tetragonal Hf2Au [I4/mmm], +1.5% biaxial strain parallel to (001), zero out-of-plane strain by LDA → calculated band-gap energy 0.00 eV
trigonal CaMg2PBi [P3m1], (11-20) biaxial strain, ε = +1.2% by PBE0@PBE → calculated band-gap energy 1.75 eV
SrZrO2Se [P4/mmm], on the lattice of SrZrO2S by r2SCANh → calculated band-gap energy 3.09 eV
monoclinic SnGe3Se2S2 [Pm], (001) biaxial strain, ε = +3% by HSE06@PBE → calculated band-gap energy 1.57 eV
wurtzite GaAs [P63mc], +1% biaxial strain in the (10-10) plane by HSE06@PBE → calculated band-gap energy 1.05 eV [measured: unstrained GaAs (F-43m): band gap = 1.4 eV (300 K)]
monoclinic NaCu7O4 [C2/m] by PBE → calculated band-gap energy 0.77 eV
polar orthorhombic zirconia by HSE06@PBE → calculated band-gap energy 5.82 eV [measured: ZrO2 (phase not stated): band gap = 5.8 eV (gate oxide)]
cubic Cr3GaP [Pm-3m] by HSE06 → calculated band-gap energy 0.00 eV
trigonal CrNbHfN3 [P3m1] by r2SCAN (remark: not the ground state) → calculated band-gap energy 0.00 eV
cubic carbon [Fd-3m], under 8 GPa by PBE → calculated band-gap energy 4.16 eV [measured: C (diamond II, Fd-3m) at ambient pressure: band gap = 5.47 eV]
rutile tungsten dioxide [P42/mnm], (001) biaxial strain, ε = +2.4% by TPSS → calculated band-gap energy 0.00 eV
orthorhombic Cs2SnBr3I3 [Fmm2], (001) biaxial strain, ε = +1.5% by HSE06 → calculated band-gap energy 1.42 eV [measured: unstrained Cs2SnBr3I3 (cubic, Fm-3m): band gap = 1.43 eV]
tetragonal SnZnO2 [P4mm] by LDA → calculated band-gap energy 1.45 eV
Sc3AlN4 [Cmmm] by PBEsol (remark: doubtful: the gap is so narrow that the bands may be crossed or inverted) → calculated band-gap energy 0.14 eV
hexagonal MnRuAs [P-62m], (0001) biaxial strain, ε = -3% by PBEsol → calculated band-gap energy 0.00 eV
monoclinic AlGaO3 [Cm] by HSE06@PBE → calculated band-gap energy 4.76 eV [measured: AlGaO3 (alloy, R-3c): band gap = 6.45 eV (film, XPS energy-loss onset)]
KMgP [P4/nmm] by HSE06@PBE → calculated band-gap energy 2.59 eV
PbTaVS6, two-dimensional structure by HSE06 → calculated band-gap energy 1.05 eV
tetragonal Pb2SeTe [P4/mmm], uniaxial [110] strain of -0.75% by PBE → calculated band-gap energy 0.21 eV [measured: unstrained PbSe0.5Te0.5 (alloy, Fm-3m): band gap = 0.3 eV (300 K, optical gap)]
monoclinic In3GaN4 [Cc] by SCAN → calculated band-gap energy 0.32 eV
Bi2Sb4Se6Te3, sheet by r2SCAN → calculated band-gap energy 0.95 eV
tetragonal hafnium titanate [I-4m2], uniaxial [001] strain of +3% by GW (G0W0@PBE) → calculated band-gap energy 4.15 eV [measured: HfTiO4 (orthorhombic, Pbcn): optical gap = 3.42 eV (film, annealed, indirect allowed transition, XPS Hf:Ti 0.38:0.62, optical absorption)]
monoclinic Ge3Sb2Se3Te3 [C2/m] by r2SCAN → calculated band-gap energy 0.00 eV
GeBi4Te7 [P-3m1], +1% biaxial strain in the (0001) plane by rev-vdW-DF2 → calculated band-gap energy 0.34 eV [measured: unstrained GeBi4Te7 (P-3m1): band gap = 0.21 eV (powder, temperature dependence of resistivity in the intrinsic region)]
SiTeO4 [Cmmm], at 10 GPa by HSE06@PBE → calculated band-gap energy 0.87 eV
monoclinic Mg2CdSn5O8 [Pm], under 2 GPa by r2SCAN (remark: doubtful: the gap is so narrow that the bands may be crossed or inverted) → calculated band-gap energy 0.09 eV
orthorhombic CoNiAl2 [Cmcm], (001) biaxial strain, ε = +2% by PBE → calculated band-gap energy 0.00 eV
orthorhombic Zr3N2O3 [Cmcm], uniaxial [001] strain of -0.5% by PBE0@PBE → calculated band-gap energy 5.10 eV
orthorhombic CaMgAsI [Pmm2] by LDA → calculated band-gap energy 0.94 eV
ScAlPAs [Cc] by PBEsol → calculated band-gap energy 1.20 eV
hexagonal GaNbC2 [P63mc], (11-20) biaxial strain, ε = +3% by WC → calculated band-gap energy 0.20 eV
SnSiSe4 [C2], -4.5% biaxial strain in the (010) plane by HSE06@PBE → calculated band-gap energy 1.57 eV